Computed values

CuAu-ordered In0.5Ga0.5Sb
functional: DFT-r2SCAN
V/N: 32.0 Å3/atom

S1 Se2 Zn3 (#119), -3% uniaxial strain along [001]
functional: DFT-PBE
V/N: 22.4 Å3/atom

O5 S2 Ti2 Y2 (#139), at 12 GPa
functional: PET-MAD-S 1.6+D3(BJ) (machine-learned potential)
V/N: 13.6 Å3/atom

Mo1 O8 Ta1 V1 (#8), at 2.5 GPa
functional: MACE-MPA-0 (machine-learned potential)
V/N: 13.6 Å3/atom

ordered Mg0.5Zn0.5SnO3 (#146)
functional: SevenNet-0+D3(BJ) (machine-learned potential)
V/N: 11.6 Å3/atom

ordered Sn0.625Ge0.375 (#215)
functional: DFT-PBEsol
V/N: 30.2 Å3/atom

Au1 In1 S1 Te1 (#160), at 3 GPa
functional: DFT-PBE
V/N: 27.5 Å3/atom

ordered Ba0.5Sr0.5RuO3 (#51), Pmma order with 67% unlike pairs
functional: MACE-MPA-0 (machine-learned potential)
V/N: 13.0 Å3/atom

Si2 Sn1 (#44)
functional: GFN1-xTB (tight binding)
V/N: 25.0 Å3/atom

O2 Sb1 (#225)
functional: DFT-PBEsol
V/N: 12.0 Å3/atom
expt.: O2 Sb1 (Pna21): volume 12.90 Å³/atom (diffraction)

ordered CdTe0.5S0.5 (#8)
functional: DFT-PBEsol
V/N: 29.1 Å3/atom

Nb1 O6 Sr2 Ti1 (#123), +0.5% biaxial strain in the (001) plane
functional: DFT-PBEsol
V/N: 12.5 Å3/atom